{"compound": "InGa2BP4", "space_group": "P3m1", "method": "PBE", "computed bandgap energy [eV]": 0.0}
{"compound": "Sn2HfGeN4", "space_group": "Cm", "system": "+2.4% shear deformation between [100] and [010]", "method": "PET-OMat-S (machine-learned potential)", "E(ε) − E(0) [meV per atom]": 1.129, "shearing stress [GPa]": 0.955}
{"compound": "ScInAl2N4", "space_group": "Imma", "system": "Imma chemical order, 46% hetero-pairs", "method": "SevenNet-l3i5 (machine-learned potential)", "formation energy from the elements [eV per atom]": -0.9}
{"compound": "rutile TiO2", "space_group": "P42/mnm", "system": "+4.5% uniaxial strain along [110]", "method": "r2SCAN", "computed smallest direct gap [eV]": 2.270, "measured": "unstrained TiO2 (rutile, P42/mnm): smallest direct gap 3.2 eV"}
{"compound": "GeSiN2O", "space_group": "Cc", "system": "+1.5% (100) biaxial strain, out-of-plane dimension fixed", "method": "LDA", "remark": "doubtful", "hole conductivity effective mass (directional harmonic mean) [mₑ]": 3.719}
{"compound": "CuI", "space_group": "P3m1", "system": "biaxially strained by -2% in the (0001) plane", "method": "PBE+D3(BJ)", "hole conductivity effective mass (directional harmonic mean) [mₑ]": 0.610, "E(ε) − E(0) [meV per atom]": 5.641, "half-trace of the in-plane stress tensor (compression negative) [GPa]": -1.786, "measured": "unstrained CuI (F-43m): hole mass 1.4 m_e (from emission band temperature shift, exciton-electron collision emission)"}
{"compound": "BaPbHf2O6", "space_group": "P4/mmm", "system": "biaxially strained by -2% in the (001) plane", "method": "PBE", "average electron effective mass [mₑ]": 0.71}
{"compound": "SrCu2N2", "space_group": "P2/m", "system": "+1.5% (010) biaxial strain, out-of-plane dimension fixed", "method": "SevenNet-0 (machine-learned potential)", "E(ε) − E(0) [meV per atom]": 3.839, "half-trace of the in-plane stress tensor (compression negative) [GPa]": 2.769}
{"compound": "In2GaAlS6", "space_group": "P-6m2", "system": "pressure: 1 GPa", "method": "PBEsol", "lowest optical phonon frequency at Γ (imaginary shown as negative) [cm-1]": -122.3}
{"compound": "Fe5Co2PtNi2", "space_group": "P4/mmm", "system": "pressure: 6 GPa", "method": "PBE", "density of electronic states g(E) within roughly 0.2 eV on either side of the Fermi level [states/eV per atom]": 1.128, "spin polarization near the Fermi level [%]": -73.32, "highest spin magnetic moment among all atomic sites [μB]": 2.816}
{"compound": "Mg2Cd2S3Se", "space_group": "P3m1", "method": "SevenNet-l3i5 (machine-learned potential)", "incompressibility [GPa]": 50}
{"compound": "Ca3SiS", "space_group": "P3m1", "method": "r2SCAN", "formation energy from the elements [eV per atom]": -1.0}
{"compound": "HfSi4C5", "space_group": "I-4", "method": "PET-MAD-S 1.6 (machine-learned potential)", "C44 [GPa]": 153.7}
{"compound": "Na4Ag4SeSTe2", "space_group": "I4mm", "system": "biaxially strained by +3.6% in the (001) plane", "method": "HSE06@PBE", "computed bandgap energy [eV]": 1.0}
{"compound": "Ba2HgFeS4", "space_group": "P4/mmm", "system": "+0.5% biaxial strain in the (110) plane", "method": "PBEsol", "computed bandgap energy [eV]": 0.0}
{"compound": "Zn3SeTe2", "space_group": "Imm2", "method": "PBE", "incompressibility [GPa]": 47}
{"compound": "ScGaAl2N4", "space_group": "Cm", "system": "at 5 GPa", "method": "PBE", "average electron effective mass [mₑ]": 0.29}
{"compound": "GeScSbSe4", "space_group": "I-4m2", "system": "uniaxial [001] strain of -2.4%", "method": "PBEsol", "mean ε_trans [%]": 0.172}
{"compound": "Zn2Ni3O5", "space_group": "R-3m", "system": "spins alternating (11-20) planes", "method": "PBE", "magnetic moment per atom [μB/atom]": 0.0}
{"compound": "AgSn", "space_group": "R-3m", "method": "r2SCAN+D3(BJ)", "remark": "doubtful: it includes the strain energy of another functional's geometry", "relative energy vs. the P3m1 polymorph [meV per atom]": -60.94}
{"compound": "NbP", "space_group": "I4_1md", "system": "biaxially strained by +2% in the (001) plane", "method": "PET-MAD-S 1.6+D3(BJ) (machine-learned potential)", "cell volume per atom [Å3/atom]": 16}
{"compound": "RuCoSi4", "space_group": "R-3m", "system": "at 4 GPa", "method": "PBE", "density of electronic states g(E) within roughly 0.4 eV on either side of the Fermi level [states/eV per atom]": 0.411}
{"compound": "FeNiGeSi", "space_group": "P21", "method": "PET-OMat-S (machine-learned potential)", "cell volume per atom [Å3/atom]": 12}
{"compound": "VO2(R)", "method": "MACE-MPA-0 (machine-learned potential)", "remark": "doubtful: it relaxed to a cell whose proportions differ from the given one's by over 8%", "cell volume per atom [Å3/atom]": 10, "measured": "volume 9.77 Å³/atom (diffraction)"}
{"compound": "MnS", "space_group": "R-3m", "system": "+3.6% biaxial strain in the (0001) plane, other dimensions held", "method": "LDA", "highest spin magnetic moment among all atomic sites [μB]": 4.051, "hole conductivity effective mass (directional harmonic mean) [mₑ]": 0.291, "measured": "unstrained MnS (α, Fm-3m): ordered moment 5 μB (for Mn, low temperature, neutron diffraction)"}
{"compound": "Hf2Ti3NbN6", "space_group": "C2/m", "system": "biaxially strained by -1% in the (001) plane", "method": "PET-MAD-S 1.6 (machine-learned potential)", "cell volume per atom [Å3/atom]": 10}
{"compound": "NaKNiF4", "space_group": "I4mm", "system": "biaxially strained by +2.4% in the (001) plane", "method": "MACE-MPA-0 (machine-learned potential)", "E(ε) − E(0) [meV per atom]": 4.236, "half-trace of the in-plane stress tensor (compression negative) [GPa]": 1.821}
{"compound": "Be5Fe2Al4", "space_group": "C2/m", "system": "biaxially strained by +2.4% in the (001) plane", "method": "PBE", "distance from Al to its farthest first-shell neighbor [Å]": 3.010, "ε_⊥ (normal to the (001) plane) [%]": -1.056}
{"compound": "YInGa2O6", "space_group": "R3", "system": "biaxially strained by +2% in the (10-10) plane", "method": "HSE06@PBE", "computed smallest direct gap [eV]": 3.610}
{"compound": "ordered Ge1.5Si1.5N4", "space_group": "P-6", "system": "uniaxial [0001] strain of +2%", "method": "HSE06@PBE", "computed smallest direct gap [eV]": 4.279}
{"compound": "Ti5CN4", "space_group": "C2/m", "system": "+1.5% shear deformation between [001] and [010]", "method": "r2SCAN", "nearest-neighbor distance averaged over all atoms [Å]": 2.104, "shortest center-to-vertex distance in the C coordination polyhedron [Å]": 2.096, "distance from C to its farthest first-shell neighbor [Å]": 2.123}
{"compound": "ordered Hf0.5Zr0.5O2", "space_group": "I4_1/a", "system": "+4.5% (001) biaxial strain, out-of-plane dimension fixed", "method": "PBEsol", "E(ε) − E(0) [meV per atom]": 76.09, "half-trace of the in-plane stress tensor (compression negative) [GPa]": 22.84}